First-principles data

Hf2Ni2Sn (P42/mnm), (100) surface, 3.5 Å film / HISS / calculated bandgap energy: 0.00 eV
Rb₅Hg₁₉ (I4/m, No. 87), neutral Rb vacancy (17-fold site), 24-atom cell / vdW-DF-C09 / electronic density of states near the Fermi level (within about 0.4 eV): 0.295 states/eV per atom
LaNi2Al5 (Immm), (010) surface, 10.5 Å film / r2SCAN / avg. NN distance r_NN: 2.470 Å / slab thickness between the outermost nuclei: 9.486 Å / minimum distance between any two atoms: 2.260 Å
ScVSb, film, in (001) orientation,, about 13 Å thick (on the ordered crystal's own axes), with Zr for the outermost Sc / PBEsol / work function: 4.08 eV
In5GaNAs5 (P1), neutral As vacancy (site 4 of 5), 24-atom cell, from the pure elements / r2SCAN / energy of formation: 2.42 eV
SnSeS (Pc) / SevenNet-l3i5+D3(BJ) (machine-learned potential) / formation enthalpy: -0.34 eV per atom
SmTl₉Te₆ (I4/m, No. 87) / mBEEF / electronic density of states near the Fermi level (within about 0.4 eV): 0.496 states/eV per atom / spin polarisation near the Fermi level: 45.28 % / highest spin moment of any atom: 5.451 μB
BaVAsO6 (P312), neutral Li interstitial, 27-atom cell / DD-r²SCANH / calculated largest eigenvalue gap in the neighborhood of the Fermi level: 1.881 eV / calculated occupied-unoccupied gap: 0.000 eV / net μ_spin per cell: 1 μB / highest spin moment of any atom: 0.346 μB
tetradymite Bi₂Te₂S, Sb substitutional on Bi, 1 in 14 / rVV10 / substitution energy: 0.29 eV
Ca₂IrB (R3m, No. 160), neutral Ir vacancy, 28-atom cell / r2SCAN / electronic density of states near the Fermi level (within about 0.4 eV): 0.573 states/eV per atom
CaNiO₃ (1 0 0) (I4/mcm, No. 140), 5.0 Å film / r2SCAN / surface energy γ: 0.99 J m⁻²
RhNiCu₂ (112̄0) (R3̄m, No. 166), 3.9 Å film / PBEsol / work function: 4.54 eV
VCrPt6 (P4/mmm) / HSE06 / electronic density of states near the Fermi level (within about 0.4 eV): 0.561 states/eV per atom / spin polarisation near the Fermi level: 32.53 % / highest spin moment of any atom: 3.482 μB
Nd2Cu2Cd (Cmmm) / WC / electronic density of states near the Fermi level (within about 0.2 eV): 2.878 states/eV per atom / spin polarisation near the Fermi level: 80.90 % / highest spin moment of any atom: 3.693 μB
chalcopyrite copper gallium telluride, Al substitutional on Cu, 1 in 8 / HSE06 (remark: doubtful: it includes the strain energy of another functional's geometry) / substitution energy: 2.10 eV
vanadium (V) (Pm3̄n, No. 223), (0 0 1) face, 11.2 Å film / WC / calculated bandgap energy: 0.00 eV; vs measured: bulk V (Im-3m): band gap 0 eV (a metal, no gap)
ordered TiNbGe₃.₅Si₀.₅ (C2, No. 5), neutral Nb vacancy (next to 8 Ge and 2 Si), 24-atom cell, from the pure elements / SCAN (remark: doubtful: it includes the strain energy of another functional's geometry) / energy of formation: 2.85 eV
Sr₂BeP₂ (1 0 0) (Cmc2₁, No. 36), 3.9 Å film / PBEsol / ionization potential: 4.20 eV
Hf₃Pt₂NiAl₃ (P31m, No. 157), neutral Pt vacancy, 27-atom cell, from the pure elements / MACE-MPA-0 (machine-learned potential) / energy of formation: 3.59 eV
TlHgGaF6 (P312) / PBEsol / isotropic shear modulus μ (Hill approximation): 9.35 GPa / Young's modulus (Voigt–Reuss–Hill average): 25.65 GPa / elastic stiffness constant C11: 68.32 GPa / elastic stiffness constant C12: 52.09 GPa
Ta₅Al₃ (Cmmm, No. 65), Si substitutional on Al (next to 4 Al and 8 Ta), 1 in 12 / PET-OMat-S (machine-learned potential) / substitution energy: -0.10 eV
Mg₉InGa₂ (P4/mmm, No. 123) / PET-MAD-S 1.6 (machine-learned potential) / formation enthalpy: -0.10 eV per atom
SrCd₆ZnAg₃ (Amm2, No. 38) / PET-OMat-S (machine-learned potential) / bulk modulus B_0: 50 GPa
Sc₃P (Pnma, No. 62), neutral Sc vacancy (14-fold site), 32-atom cell / r²SCAN+rVV10 / electronic density of states near the Fermi level (within about 0.4 eV): 0.978 states/eV per atom